Computed values

| formula | space group | case | theory | atomic volume [Å^3/atom] | measured |
|---|---|---|---|---|---|
| CdPbO2 (cadmium lead oxide) | P4mm | - | r2SCAN+rVV10 | 17.5 | - |
| Ge2SbInS5 | P3m1 | - | r2SCAN+rVV10+SOC | 22.1 | - |
| Ba2TiSnO6 | P4/mmm | -0.75% biaxial strain in the (001) plane | PET-OMat-S (machine-learned potential) | 13.8 | - |
| Ti2TaNbSi2Ge2 | Pmm2 | (010)-plane biaxial strain: +2% | PBE | 16.3 | - |
| CdSiAsCl | P3m1 | - | rev-vdW-DF2 | 25.7 | - |
| intermetallic FePtPd6 | P4/mmm | - | PBEsol | 14.3 | - |
| rock-salt TiN | Fm-3m | - | PW91 | 9.6 | volume 9.49 Å³/atom (diffraction) |
| TiO2 (titanium oxide) | P6222 | (10-10)-plane biaxial strain: +1% | PBE | 20.3 | unstrained TiO2 (P42/mnm): volume 10.39 Å³/atom (diffraction) |
| Cd2Zn2S3Se | P3m1 | (0001)-plane biaxial strain: -3% | PET-OMAD-S (machine-learned potential) | 21.8 | - |
| intermetallic EuGa3Al | I4mm | - | PBE | 20.9 | - |
| TbCo8As2P3 | Pmmn | - | PBE | 12.7 | - |
| CdZn5SeTe5 | P3m1 | (11-20)-plane biaxial strain: +0.8% | Stillinger-Weber (force field) | 28.4 | - |
| PbCaTi2O6 | P4/mmm | - | PET-OMat-S+D3(BJ) (machine-learned potential) | 11.9 | - |
| NbVReWS8 | Pmm2 | - | PBE+D3(BJ) | 17.0 | - |
| rock-salt InAs | - | (111)-plane biaxial strain: +1.6% | PBEsol | 22.9 | unstrained InAs (F-43m): volume 27.79 Å³/atom (diffraction) |
| Cu2BiSbS4 | P21/m | +1.2% [010] uniaxial strain | PET-OMat-S+D3(BJ) (machine-learned potential) | 20.7 | - |